Calculated properties

DFT-HSE06 gives Sc3B2N5 (space group I-4m2) a cell volume per atom of 10 Å³/atom.
MACE-MPA-0 (machine-learned potential) predicts that Mg3BN3 (space group P4/mmm) (+2% biaxial strain in the (001) plane) has a cell volume per atom of 11 Å³/atom. In the lab, unstrained Mg3BN3 (P63/mmc) shows a volume of 12.46 Å³/atom (diffraction).
DFT-r2SCAN predicts that Nb2WTaSi4Sb4 (space group I4mm) has a cell volume per atom of 18 Å³/atom.
HISS gives Ru6Nb2Ta3Ti (space group P4mm) a cell volume per atom of 15 Å³/atom.
PBEsol+D3 gives Na2CdSTe (space group P3m1) a cell volume per atom of 24 Å³/atom.
rev-vdW-DF2 predicts that CrSbBi (space group C2/m) (remark: doubtful: it relaxed to a cell whose proportions differ from the given one's by over 8%) has a cell volume per atom of 23 Å³/atom.
r2SCAN+rVV10 predicts that Cd2SeTe (space group P4/nmm) (remark: doubtful: two programs disagree under rev-vdW-DF2) has a cell volume per atom of 25 Å³/atom.
PET-MAD-S 1.6+D3(BJ) (machine-learned potential) predicts that SrLaAsSe (space group P2/m) has a cell volume per atom of 30 Å³/atom.
DFT-PBEsol predicts that SnLi2Se2Te (space group Cmc2_1) (external pressure of 0.5 GPa) has a cell volume per atom of 27 Å³/atom.
HSE12s+SOC gives Cd4SrGe3 (space group P4/mmm) a cell volume per atom of 24 Å³/atom.
PET-OMat-S (machine-learned potential) predicts that BaEu2Cu6Al3 (space group C2/m) (+3.6% biaxial strain in the (010) plane) has a cell volume per atom of 22 Å³/atom.
DFT-r2SCAN gives AlNi2Ti3 (space group P4/mmm) a cell volume per atom of 14 Å³/atom.
DFT-r2SCAN predicts that ZnPt2Fe (space group P4/mmm) ((001) plane strained biaxially by +1.2%) has a cell volume per atom of 14 Å³/atom.
MEAM (force field) gives CoMn5 (space group Pmmm) a cell volume per atom of 12 Å³/atom.
PET-OMat-S (machine-learned potential) predicts that ZnCdTe2 (space group Pna2_1) (-2.4% [001] uniaxial strain) has a cell volume per atom of 32 Å³/atom.
DFT-PBEsol predicts that Sc2CaTe4 (space group I422) has a cell volume per atom of 32 Å³/atom.